As measured, W2Na2O7 (Cmce) has a formation enthalpy of -2485 kJ/mol. At the r2SCAN+rVV10, corrected for spin-orbit coupling level, W2Na2O7 [Cmce] shows a formation energy of -2.3 eV per atom.

When K2MgC2O6 (R-3m) is measured, the bulk modulus is 57 GPa (single crystal, synchrotron single-crystal XRD in a diamond-anvil cell). At the r2SCAN+D3, Reuss's bound, as under hydrostatic pressure level, K2MgC2O6 [R-3m] shows a bulk modulus of 59 GPa.

In the lab, FeYbO3 (Pnma) shows an optical gap of 2.1 eV (orthorhombic). At the HSE06+D3 level, orthoferrite FeYbO3 shows a theoretical least direct gap of 3.65 eV.

In the lab, MnTlCl3 (Pm-3m) shows a = 5.004 Å (G0, cubic perovskite, 300 K). According to r2SCANh, cubic perovskite MnTlCl3 has a lattice constant a of 5.014 Å.

In the lab, W2BiSmO9 (Pnma) shows a volume of 14.09 Å³/atom (293 K, diffraction). According to HSEsol, W2BiSmO9 [Pnma] has a volume of 14 Å³ per atom.

Measurements on MgAl2O4 (Fd-3m) find a bulk modulus of 197.9 GPa (spinel, 298 K, adiabatic, from single-crystal constants). According to optB88-vdW, MgAl2O4 spinel [Fd-3m] has a bulk modulus of 188 GPa.

When MnPS3 (C2/m) is measured, a = 6.05, b = 10.52, c = 6.8 Å (monoclinic layered, powder, 300 K, diffraction, on the paper's own axes). At the PBE+U level, MnPS3 [C2/m] shows a lattice constant a of 6.147 Å, a lattice constant b of 10.645 Å, a lattice constant c of 7.798 Å and a cell angle β of 105.01 degrees.

Experimentally, Ag2Y (I4/mmm) has a formation enthalpy of -79.8 kJ/mol, or -0.2757 eV/atom (high-temperature direct synthesis calorimetry). At the r2SCAN meta-GGA level, Ag2Y [I4/mmm] shows a formation energy of -0.3 eV per atom.

In experiments on Tm2S3 (Ia-3), a = 12.489 Å (diffraction). According to RPBE, bixbyite-type Tm2S3 has a lattice constant a of 12.679 Å.

In the lab, AuSn (P63/mmc) shows a = 4.31, c = 5.5 Å (NiAs type, composition may deviate from nominal). At the vdW-DF3-opt2 level, delta-AuSn [P63/mmc] shows a lattice constant a of 4.369 Å and a lattice constant c of 5.636 Å.

In the lab, FeCuS2 (I-42d) shows a formation enthalpy of -0.502 eV per atom (at 298.15 K, from equilibrium measurements). At the OFR2 level, chalcopyrite FeCuS2 shows a formation energy of -0.4 eV per atom.

Measurements on Re (P63/mmc) find a C33 of 682.7 GPa (single crystal, 298 K, adiabatic), a C44 of 160.6 GPa (hexagonal, single crystal, 298 K) and a C66 of 171.4 GPa (hexagonal, single crystal, 298 K). At the vdW-DF-cx level, hcp Re [P63/mmc] shows an elastic constant C33 of 710 GPa, an elastic constant C44 of 165 GPa and an elastic constant C66 of 180 GPa.